Simulation summary

When tetragonal tin monocarbide (space group P42/mnm) is calculated with PET-OMat-S (machine-learned potential), the volume is 17.2 Å³/atom.

When orthorhombic TaW5 (space group Cmmm) (at 6 GPa) is calculated with r²SCAN, the lattice constant a is 4.475 Å, the lattice constant b is 9.510 Å, the lattice constant c is 4.475 Å, the density is 19.18 g/cm³, the mean distance to the nearest neighbour is 2.732 Å and the shortest distance from W to its first shell of neighbours is 2.721 Å.

When AgGa2Ge (space group P4/mmm) is calculated with PBEsol (remark: without LO-TO splitting), the highest zone-center phonon frequency is 152 cm-1.

When cubic Cu4InSn (space group F-43m) is calculated with PET-MAD-S 1.6 (machine-learned potential), the bulk modulus is 96 GPa.

We ran r²SCAN on monoclinic Hf3O8Ti (space group C2/m) (-1.6% biaxial strain in the (001) plane) (remark: without LO-TO splitting) and found that its highest zone-center phonon frequency is 816 cm-1.

We ran SCAN on rhombohedral BaSb2Te4 (space group R-3m) (remark: doubtful: it includes the strain energy of another functional's geometry) and found that its formation energy is -0.56 eV/atom.

When Ca2Fe4B4ON (space group Cmmm) is calculated with PET-OMat-S (machine-learned potential), the lowest optical phonon at the zone centre (negative if imaginary) is 122.0 cm⁻¹.

Experiment gives NaBiS2 (alloy, Fm-3m) a band gap of 1.4 eV (nanostructure, optical absorption). We ran DSH on tetragonal sodium bismuth disulfide (space group I41/amd) and found that its computed band gap is 1.02 eV.

We ran PET-MAD-S 1.6 (machine-learned potential) on rhombohedral As3KMg4 (space group R-3m) and found that its bulk modulus is 35 GPa.

When tetragonal Au4Zr (space group I4/m) is calculated with PBEsol, the lowest optical phonon at the zone centre (negative if imaginary) is 80.21 cm⁻¹.

When rhombohedral AgAlF6 (space group R-3) is calculated with PBEsol+D3(BJ) (remark: doubtful: a missing or small moment may come from starting with too little spin, or none), the density of states within about 0.2 eV of the Fermi level is 1.313 states/eV per atom.

When KAu2PSe4 (space group I222) (at 1.5 GPa) is calculated with HSE06, the volume is 27.1 Å³/atom.

When monoclinic GaO8PV2 (space group C2/m) is calculated with r²SCAN, the largest spin moment on one atom is 0.748 μB.

As measured, ZnSiN2 (Pna21) has a refractive index of 2.205 (film, at 676.4 nm, along c, TE max guided mode, assumed to be n_z). We ran AK13 on chalcopyrite zinc silicon nitride and found that its mean electronic relative permittivity is 4.683, its long-wavelength refractive index (mean over directions) is 2.164 and its birefringence (extraordinary less ordinary index) is -0.025.

We ran PBEsol on tetragonal BiGa2Sb (space group I-42d) and found that its lowest optical phonon at the zone centre (negative if imaginary) is 37.58 cm⁻¹.

We ran PBEsol on A15 IrTi3 (+2.4% biaxial strain in the (001) plane) (remark: without LO-TO splitting) and found that its highest zone-center phonon frequency is 334 cm-1.